Simulation summary

According to rVV10, a sheet of HfTiAs2Br2 in Pm (2 layers) (remark: doubtful) has an ionization potential of 4.48 eV.

At the PET-OMat-S (machine-learned potential) level, V2SnMoO8 in Immm shows a bulk modulus K of 208 GPa.

At the DFT-PBE level, an atomically thin sheet of Sc2 Se2 Te1 (remark: doubtful) shows an E_vac − E_CBM of 4.91 eV.

According to PBE+D2, the (100) surface of marcasite-type RuP2 in Pnnm, #58 (12.8 Å slab) has a calculated band gap of 0.00 eV. In the lab, bulk RuP2 (Pnnm) shows a band gap of 1.0 eV (powder, 300 K, handbook value).

At the DFT-PBE level, Ca1 Ga2 P2 in P63/mmc, #194 shows a cell length a of 3.869 Å and a lattice parameter c of 16.53 Å. Experimentally, it has a = 3.824, c = 16.393 Å (hexagonal, single crystal, 200 K).

According to PBE+rVV10L, an atomically thin sheet of Se1 Te1 W1 in R3m, #160 (2-layer slab) (remark: doubtful) has an E_vac − E_CBM of 3.22 eV.

At the DFT-PBEsol level, the (100) surface of Ga1 O6 Sr2 Ta1 in I4/m, #87 (5.5 Å slab) shows a calculated minimum direct band gap of 3.583 eV.

According to DFT-PBEsol, As2 Ni1 Te2 Zn1 in Pmn21, #31 has an elastic Debye temperature θ_D of 199.7 K.

At the WC level, Ge4 Mo3 Si4 W1 in P4mm, #99 shows a mean density of states in a window of roughly ±0.4 eV centred on E_F of 0.205 states/eV per atom.

At the DFT-PBEsol level, a neutral vacancy on the Bi sublattice (site 2 of 4) in Bi2 Se1 in P-3m1, #164 (Se-rich limit, 36-atom supercell) shows an E_f of 1.44 eV.

At the revTPSS level, neutral Al on the P site (site 1 of 3) in Al4 As1 P3 in Pm, #6 (cell size N_atoms = 32) shows a total spin magnetic moment of the cell of 2 μB and a largest local magnetic moment (spin contribution) of 0.165 μB.

At the DFT-PBEsol level, the (001) surface of B1 Ta2 in Pbcn, #60 (8.4 Å slab) shows a mean NN distance of 2.211 Å, a film thickness (nucleus to nucleus) of 6.655 Å and a shortest nearest-neighbor distance of 2.200 Å.

According to DFT (LDA), Zn incorporated on the Al sublattice (site 1 of 6) in Al12 Nb1 Ta2 W1 in Pmmm, #47 (1 out of 24) has a mean density of states in a window of roughly ±0.4 eV centred on E_F of 0.192 states/eV per atom.

According to DFT-PBEsol, Sc2BiO4Br in P4/mmm has a calculated band gap of 2.22 eV.

According to PBE+D3(BJ), a neutral S-on-Te antisite (site 1 of 2) in In4TeSeS2 in P3m1 (48-atom cell) has an average outward displacement of the defect's nearest neighbors of -0.113 Å and a displacement d_max of the most displaced host atom of 0.114 Å.

At the r2SCAN+rVV10 level, I substituting for S (site 3 of 4) in ZrTiSe2S2 in P3m1 (1 in 12) (remark: doubtful: it includes the strain energy of another functional's geometry) shows an energy of substitution of 0.69 eV.

According to DFT (LDA), the (111) surface of Ag3 V1 in Pm-3m, #221 (7.2 Å slab) has a work function φ of 4.51 eV.

According to EAM (force field), Co2Cu in P-3m1 has an isotropic shear modulus μ (Hill approximation) of 61.78 GPa, an E_VRH of 163.8 GPa, an elastic stiffness coefficient c11 of 244.5 GPa, an elastic stiffness coefficient c12 of 133.5 GPa, an elastic stiffness coefficient c13 of 89.04 GPa and an elastic stiffness coefficient c33 of 295.8 GPa.

At the PBE+D3(BJ) level, Hf1 Se10 Ti4 in P-3m1, #164 shows a mean density of states in a window of roughly ±0.4 eV centred on E_F of 0.295 states/eV per atom.

At the PET-OMat-S (machine-learned potential) level, Cu1 S1 Se1 Zn1 in P3m1, #156 shows an isotropic shear modulus μ (Hill approximation) of 21.54 GPa, an E_VRH of 58.35 GPa, an elastic stiffness coefficient c11 of 92.20 GPa, an elastic stiffness coefficient c12 of 56.19 GPa, an elastic stiffness coefficient c13 of 45.47 GPa and an elastic stiffness coefficient c33 of 126.2 GPa.

According to DFT (LDA), a neutral Nb vacancy (site 2 of 3) in TaNbP2 in Cm (36-atom cell, from the pure elements) (remark: doubtful: it includes the strain energy of another functional's geometry) has an E_f of 4.82 eV.

At the DFT-HSE06 level, an atomically thin sheet of Ge1 I2 La1 Y1 in R3m, #160 (2-layer slab) (remark: doubtful: the run may have ended in a false, metastable or unconverged electronic or spin state) shows a calculated band gap of 0.26 eV.

According to PET-OMat-S (machine-learned potential), Cd substituting for In (site 3 of 4) in In4GaSb5 in Cm (1 in 12) has an energy of substitution of 0.41 eV.

At the DFT-PBEsol level, Ge incorporated on the Sn sublattice (next to 5 S and 1 Se) in a sheet of S3 Se1 Sn2 (1 out of 12) shows an E_vac − E_CBM of 5.32 eV.